Simulation summary

Sc4AlN5 (C2/m, No. 12); r2SCAN; computed band gap 0.61 eV
zinc-blende aluminum phosphide, (110) biaxial strain, ε = -1.2%; HSE06; computed band gap 2.20 eV [experimental value: unstrained AlP (F-43m): band gap 2.45 eV (300 K, indirect absorption edge)]
AlNbO4 (Pbcn); r²SCAN+D3(BJ)-ATM; computed band gap 3.22 eV
W2Mo2SeTe7 (Pm, No. 6), [010]–[001] shear strain: +2.25%; r²SCAN+rVV10; computed band gap 0.00 eV
HfZr2TiO8 (I-4), +2% uniaxial strain along [110]; HSE06; computed band gap 5.01 eV
Sr2HfPbO6 (Fm-3m, No. 225); r2SCAN; computed band gap 3.25 eV
h-boron nitride; PBE; computed band gap 3.56 eV [experimental value: band gap 5.96 eV (hexagonal, indirect)]
InCu7O4 (C2/m, No. 12), -3% biaxial strain parallel to (001), zero out-of-plane strain; LDA+U; computed band gap 0.22 eV
MgCd5Se3Te3 (P3m1, No. 156), +0.5% [0001] uniaxial strain; HSE06@PBE; computed band gap 1.02 eV
orthorhombic calcium bromide, +1% [010] uniaxial strain; HSE06@PBE; computed band gap 5.94 eV
zinc-blende GaAs (F-43m), on the lattice of AlAs; PBE; computed band gap 0.22 eV [experimental value: unstrained GaAs (zincblende, F-43m): band gap 1.42 eV (298 K)]
stannite-type copper manganese tin selenide; PBEsol; computed band gap 0.00 eV [experimental value: Cu2MnSnSe4 (kesterite, I-4): band gap 0.88 eV (direct)]
palladium thiophosphate (Pd3P2S8) (P-3m1, No. 164), -3% [1-100] uniaxial strain; HSE06@PBE; computed band gap 2.47 eV [experimental value: unstrained Pd3P2S8 (P-3m1): optical gap 2.2 eV (approximate value)]
SiGeO4 (P-42_1m, No. 113); HSE06; computed band gap 4.63 eV
KCuCl2 (P4/mmm); B3LYP; computed band gap 2.48 eV
hexagonal lutetium oxide, same cell size and shape as Y2O3; HSE06; computed band gap 5.36 eV [experimental value: unstrained Lu2O3 (Ia-3): band gap 5.5 eV]
Si7Ge (P-43m, No. 215); rSCAN; computed band gap 0.59 eV
GaAlO3 (R3c, No. 161), (0001) biaxial strain, ε = +0.8%; GLLB-SC; computed band gap 5.90 eV [experimental value: GaAlO3 (alloy, R-3c): band gap 6.45 eV (film, XPS energy-loss onset)]
cesium tin(IV) iodide (Cs2SnI6) (Fm-3m, No. 225), (110) biaxial strain, ε = -0.5%; HSE06@PBE; computed band gap 0.93 eV
InOH (Fddd); PBEsol; computed band gap 1.83 eV
MoPtS4 (P-6m2, No. 187); LDA (VWN); computed band gap 0.00 eV
O2-LiCoO2 (P63mc); PBE; computed band gap 1.06 eV
KNaFeF4 (Fmm2, No. 42); PBEsol+U; computed band gap 3.42 eV
kagome iron germanide, opposite spins on successive (0001) layers; r2SCAN; computed band gap 0.00 eV [experimental value: FeGe (hexagonal kagome (CoSn type), P6/mmm): band gap 0 eV (metallic, no gap)]
Mg3ZnO4 (Cmmm), -3% biaxial strain in the (001) plane; HSE06@PBE; computed band gap 5.59 eV
SnGeO4 (Cmmm); HSE06; computed band gap 2.42 eV
Al2PAs (P3m1, No. 156), +1% [11-20] uniaxial strain; HSEsol; computed band gap 1.83 eV
GaAlN2 (P4/mmm, No. 123); HSE06@PBE; computed band gap 2.13 eV
GaAl2P3 (I-4m2), -1% biaxial strain in the (100) plane; rSCAN; computed band gap 1.81 eV
SrPbZr2O6 (Amm2, No. 38), same cell size and shape as CaPbZr2O6; BLYP; computed band gap 3.40 eV
MoSSe (P-3m1, No. 164), (0001) biaxial strain, ε = -1.5%; HSE06@PBE; computed band gap 1.08 eV [experimental value: MoSSe (P3m1): optical gap 1.68 eV (film, 1 layer, photoluminescence)]
PbHgSeTe (P6_3mc, No. 186), +2.4% biaxial strain parallel to (0001), zero out-of-plane strain; HSE06; computed band gap 0.64 eV